Calculated properties

1. Sn2PtS6 [P-3m1]: LDA (remark: doubtful) direction-averaged hole mass m_h (harmonic mean) 1.544 m₀
2. AlN [F4̄3m, #216], 3 GPa: PW91 static dielectric constant κ 8.4; vs lab value: AlN (F-43m): static permittivity 8.07 (film, from the ellipsometric dielectric function)
3. Mo₃N₇W₄ [P6̄m2, #187], -1.2% equibiaxial strain in (112̄0): CHGNet 0.3.0 (machine-learned potential) cell volume per atom 10.3 Å3/atom
4. HfO₉Sr₃Ti₂ [P4/mmm, #123], 12 GPa: r2SCAN0 calculated minimum vertical band gap 4.703 eV
5. ordered Hf₀.₅Zr₀.₅S₂, 2D slab: PW91 E_vac − E_VBM 6.49 eV
6. Hf₅N₆Sn [C2/m, #12]: GGA-PBEsol near-Fermi-level density of states (DOS, window half-width ≈ 0.4 eV) 0.284 states/eV per atom
7. Al₂As₃In [P3m1, #156], -1% equibiaxial strain in (0001): MACE-MPA-0 (machine-learned potential) cell volume per atom 24.9 Å3/atom
8. S₂W, 2D slab: GGA-PBE E_vac − E_VBM 5.71 eV
9. FeNi₃Pt₂ [P4/mmm, #123], +1% equibiaxial strain in (001): GGA-PBEsol cell volume per atom 12.3 Å3/atom
10. wurtzite MgO [P6₃mc, #186]: HSE06@PBE calculated minimum vertical band gap 5.057 eV; vs lab value: MgO (rock salt, Fm-3m): band gap 7.83 eV
11. HgTeTl [Pnma, #62]: rev-vdW-DF2 (remark: doubtful: it includes the strain energy of another functional's geometry) heat of formation -0.12 eV atom⁻¹
12. NW [P6₃mc, #186]: revPBE near-Fermi-level density of states (DOS, window half-width ≈ 0.2 eV) 0.652 states/eV per atom
13. Cu₂FeMo [Pmmm, #47]: MACE-MPA-0 (machine-learned potential) cell volume per atom 12.9 Å3/atom
14. AgAl₂NiRu [I4mm, #107]: MACE-MPA-0 (machine-learned potential) heat of formation -0.22 eV atom⁻¹
15. Ag₃Sb [Pmmn, #59]: GGA-PBEsol near-Fermi-level density of states (DOS, window half-width ≈ 0.2 eV) 0.230 states/eV per atom
16. Cu₃Sn [P6₃/mmc, #194]: LDA (remark: doubtful: the k-mesh, or the interpolation on it, may be too coarse; without LO-TO splitting) maximum zone-center phonon frequency (no LO-TO splitting) 232 cm^-1
17. Ba2FeNbO6 [P4/mmm], +2.4% biaxial strain in the (001) plane: CHGNet 0.3.0 (machine-learned potential) cell volume per atom 14.4 Å3/atom
18. B₂FePd [Pmc2₁, #26]: GGA-PBE calculated E_g 0.00 eV
19. CoPd [R3̄m, #166]: GGA-PBEsol (remark: not the ground state) magnetic moment per atom 0.00 μ_B/atom; vs lab value: CoPd (phase not stated): saturation moment per atom 1.16 μB
20. O₂Ti [P4₂/nmc, #137]: GGA-PBE (remark: doubtful) lowest zone-center optical phonon frequency (negative if imaginary) -49.77 cm^-1
21. GeMn₃ [P6₃/mmc, #194]: r²SCAN maximum local spin moment 2.472 μ_B; vs lab value: ordered moment 2 μB (hexagonal, for Mn, neutron diffraction)
22. La2HfN2S2 [P-6m2]: r²SCAN effective mass of electrons 0.30 m₀
23. ordered PbSe₀.₅Te₀.₅ [P4/mmm, #123], +1.5% uniaxial deformation along [110]: PET-OMAD-S (machine-learned potential) (remark: without LO-TO splitting) maximum zone-center phonon frequency (no LO-TO splitting) 83 cm^-1
24. zinc-blende InP [F-43m]: HSE calculated minimum vertical band gap 1.649 eV; vs lab value: band gap 1.42 eV (zincblende, direct)